crystal & space group & system & theory & remark & calculated band gap [eV] & measured \\
\hline
LaSb & Pm-3m & on the lattice of LaAs & DFT (LDA) & - & 0.00 & unstrained LaSb (NaCl type, Fm-3m): band gap = 0 eV (a metal, no gap) \\
wolframite-type NiMoO$_{4}$ & - & uniaxial [010] strain of -0.8% & hybrid DFT (HSE06) & - & 3.07 & unstrained NiMoO4 (P2/c): band gap = 1.7 eV (polycrystal, 295 K, optical reflectance edge) \\
BaSrTl$_{2}$I$_{6}$ & R3, rhombohedral & - & PBE0 & - & 4.95 & - \\
InAlAsSb & P2$_{1}$/m, monoclinic & - & DFT-PBEsol & - & 0.00 & - \\
Ru3Te4 & R-3m & - & PBEsol+DMFT & - & 0.00 & - \\
ordered In$_{0.625}$Ga$_{0.375}$Se & Pm, monoclinic & - & GW (G₀W₀@PBEsol) & - & 0.96 & - \\
LaMnAl6 & P4/mmm & spins alternating (001) planes & r2SCAN+rVV10 & - & 0.00 & - \\
Na$_{3}$Ag$_{3}$Bi$_{2}$ & R$\bar{3}$m, rhombohedral & - & AM05 & doubtful: the gap is so narrow that the bands may be crossed or inverted & 0.11 & - \\
C$_{4}$H$_{6}$N$_{6}$S$_{3}$ & C2/c, monoclinic & - & mBEEF & - & 1.98 & - \\
BiNiO$_{3}$ & R3c, rhombohedral & - & WC & - & 0.00 & BiNiO3 (triclinic distorted perovskite, P-1): band gap = 1.1 eV (powder, soft X-ray emission and absorption) \\
Y$_{2}$Se$_{3}$ & P$\bar{3}$m1, trigonal & sheared by +1.5% between the [1$\bar{1}$00] and [0001] axes & GW (G₀W₀@PBEsol) & - & 1.95 & - \\
KTlI$_{2}$ & R$\bar{3}$m, rhombohedral & under 4 GPa pressure & GLLB-SC & - & 4.60 & - \\